Computed values

PBEsol run on InGa2Al3P6 (Pm, #6), biaxially strained by +0.5% in the (010) plane finished: cell volume per atom = 21 Å3/atom
HSEsol run on WMoO6 (P21/m) finished: theoretical minimum direct energy gap = 3.422 eV
MACE-MPA-0 (machine-learned potential) run on Pb2BiNbO6 (Amm2), -2% biaxial strain in the (010) plane finished: elastic strain energy = 3.842 meV/atom, average of the two in-plane principal stresses (tension taken as positive) = -1.789 GPa
LDA run on Y2Sc5AlN8 (C222, #21) finished: E_f = -2.1 eV/atom
EAM (force field) run on CoNiAl2 (P4/mmm, #123) finished: cell volume per atom = 13 Å3/atom
rigid-ion Morse (force field) run on anatase-type ZrO2 (I41/amd), -3% biaxial strain in the (110) plane finished: cell volume per atom = 14 Å3/atom [measured: unstrained ZrO2 (P21/c): volume = 11.70 Å³/atom (diffraction)]
RPBE run on VS2, sheet, +3% uniaxial strain in its plane, at right angles to a shortest lattice vector, other dimensions held finished: N(E) within ~0.2 eV of EF = 0.269 states/eV per atom, near-EF spin polarization = -16.46 %, maximum spin magnetic moment on a single atom = 0.899 Bohr magnetons
LDA run on FeNbSe4 (P-6m2, #187), -0.75% axial strain in the [11-20] direction finished: total magnetic moment per atom = 0.2 μB/atom
PBEsol run on CsCl-type PdIn, -2% axial strain in the [110] direction finished: N(E) within ~0.2 eV of EF = 0.344 states/eV per atom, mean Fermi speed = 10.50 10⁵ m/s, elastic strain energy = 2.715 meV/atom, applied uniaxial stress (σ > 0 for tension) = -2.037 GPa
GFN1-xTB (tight binding) run on AlB3N3P (Pmm2, #25), under 4.5 GPa pressure finished: theoretical minimum direct energy gap = 1.177 eV
PBE+SOC run on CuGeSb2Se5 (P3m1) finished: theoretical Eg = 0.0 eV
r2SCAN+D3(BJ) run on Ga2AlN3 (P3m1) finished: average electron effective mass = 0.22 m_e
rev-vdW-DF2 run on Ti3S2Se2Te2 (C2/m, #12) finished: D_calc = 4.941 g/cm³, mean NN distance = 2.527 Å, lattice constant a = 13.93 Å, b = 3.532 Å, cell parameter along the c axis = 9.100 Å, conventional unit-cell parameter β = 111.2 deg
AM05 run on SnSi4Ge5 (I-4), +0.5% uniaxial strain along [001] finished: average electron effective mass = 0.26 m_e
PBE run on Y2TaNbO8 (Immm, #71) finished: cell volume per atom = 13 Å3/atom
PBE+D3(BJ) run on Tl2Ga2SSe3 (P3m1, #156) finished: D_calc = 6.346 g/cm³, mean NN distance = 2.574 Å, lattice constant a = 3.901 Å, cell parameter along the c axis = 16.22 Å, mean bond length between the Tl site and its 4 nearest neighbours = 2.719 Å
rSCAN run on Pt3Zn3As2 (Pmm2, #25) finished: theoretical Eg = 0.0 eV
vdW-DF2 run on MoCrO3S3 (Pm), at 1.5 GPa finished: cell volume per atom = 21 Å3/atom
MACE-MPA-0 (machine-learned potential) run on Co2PBr (P-6m2, #187), -1.5% biaxial (0001) strain at constant perpendicular cell length finished: lowest ω_opt(Γ) (< 0 if imaginary) = 69.62 cm-1
PBE run on TaMo (Cmmm, #65), biaxially strained by +1.6% in the (001) plane finished: lattice constant a = 3.285 Å, b = 4.745 Å, cell parameter along the c axis = 4.408 Å, D_calc = 13.38 g/cm³, mean NN distance = 2.749 Å, minimum first-shell distance around Mo = 2.749 Å
WC run on KCuMoN2 (P-4m2, #115) finished: N(E) within ~0.2 eV of EF = 0.565 states/eV per atom
PBE run on VSe2, 2D sheet (remark: without LO-TO splitting) finished: top zone-centre optical mode = 339 cm-1
MACE-MPA-0 (machine-learned potential) run on ScPb2TaSe6 (Fm-3m, #225) finished: E_f = -0.6 eV/atom
PBEsol run on ordered Zr0.25Hf0.75Si (Pmm2, #25), constrained to the ZrTa3Si4 lattice (remark: doubtful) finished: N(E) within ~0.2 eV of EF = 0.597 states/eV per atom